With PBE, we obtain for MnFe7N2 (P4/mmm) a volume per atom of 11.0 Å³ per atom.

With LDA, we obtain for HfSSe (P3m1) a volume per atom of 22.0 Å³ per atom.

With PET-OMat-S (machine-learned potential), we obtain for ZrTi3Si8 (C222) (-2% uniaxial strain along [100]) a volume per atom of 14.6 Å³ per atom.

With PBE, we obtain for In2Ga2As3Sb (Pm) a volume per atom of 28.2 Å³ per atom.

Calculations on LiCuH2 (P4/mmm) with PBE yield a volume per atom of 7.3 Å³ per atom.

With r²SCAN, we obtain for palladium a volume per atom of 15.0 Å³ per atom. Experiment gives Pd (Fm-3m) a volume of 14.75 Å³/atom (diffraction).

With SevenNet-l3i5 (machine-learned potential), we obtain for CaNi5 (P6/mmm) a volume per atom of 13.6 Å³ per atom.

Calculations on FeGeSi (Ima2) with PET-OMat-S (machine-learned potential) yield a volume per atom of 13.5 Å³ per atom.

Calculations on NiAs-type AuSn with PBEsol yield a volume per atom of 22.5 Å³ per atom. Experiment gives it a volume of 22.35 Å³/atom (diffraction).

Calculations on B2 AuZn with PBE yield a volume per atom of 16.2 Å³ per atom. Experiment gives it a volume of 15.58 Å³/atom (diffraction).

Calculations on MnLi2Sn (Fm-3m) with LDA yield a volume per atom of 14.8 Å³ per atom.

Calculations on ordered Sn0.5Ge0.5Te (Pm) with revPBE yield a volume per atom of 32.2 Å³ per atom.

Calculations on SbGaSe2Te (C2/m) ((100)-plane biaxial strain: +2%) with PBE+D3(BJ) yield a volume per atom of 25.9 Å³ per atom.

With PBE, we obtain for half-Heusler MgCuBi a volume per atom of 22.6 Å³ per atom.

Calculations on rock-salt VN (Fm-3m) with SevenNet-l3i5 (machine-learned potential) yield a volume per atom of 8.8 Å³ per atom. In the lab, it shows a volume of 8.79 Å³/atom (diffraction).

Calculations on PbGe2S3 (Immm) with MACE-MPA-0 (machine-learned potential) yield a volume per atom of 22.6 Å³ per atom.